First-principles data

## Zr2Ta3C5 (C2/m, #12), ε_biax = +0.75% in the (001) plane
GGA-PBEsol results
volume: 12 Å³/atom

## CsTlCl3 (Fm-3m), +1% uniaxial strain along [110]
GGA-PBEsol results
volume: 34 Å³/atom

## NaWO3 (Pm-3m)
GGA-PBE results
volume: 12 Å³/atom
experimental value: volume = 11.50 Å³/atom (diffraction)

## ZrGeO4 (I-4m2, #119), ε_biax = +3% in the (110) plane
r2SCAN meta-GGA results
volume: 13 Å³/atom
experimental value: unstrained ZrGeO4 (I41/a): volume = 10.41 Å³/atom (diffraction)

## TaVS5 (Pm), at 10 GPa
GGA-PBE results
remark: doubtful: it relaxed to a cell whose proportions differ from the given one's by over 8%
volume: 17 Å³/atom

## ZnGeCS (Pmm2, #25)
PET-MAD-S 1.6 (machine-learned potential) results
volume: 16 Å³/atom

## Ga3BSb4 (R3m)
GGA-PBEsol results
volume: 26 Å³/atom

## Sc2InGa3N6 (Cm, #8)
r2SCAN meta-GGA results
volume: 11 Å³/atom

## orthorhombic ZnSb (Pbca, #61)
r2SCAN meta-GGA results
volume: 24 Å³/atom
experimental value: volume = 24.41 Å³/atom (diffraction)

## In3GaAs2Sb2 (P-4m2)
GGA-PBE results
volume: 31 Å³/atom

## AuCu2In3 (P-3m1)
PET-OMat-S (machine-learned potential) results
volume: 21 Å³/atom

## Mn3CuAu2Sn2 (Amm2, #38), -1% strain applied along the [100] axis
PET-OMat-S (machine-learned potential) results
volume: 17 Å³/atom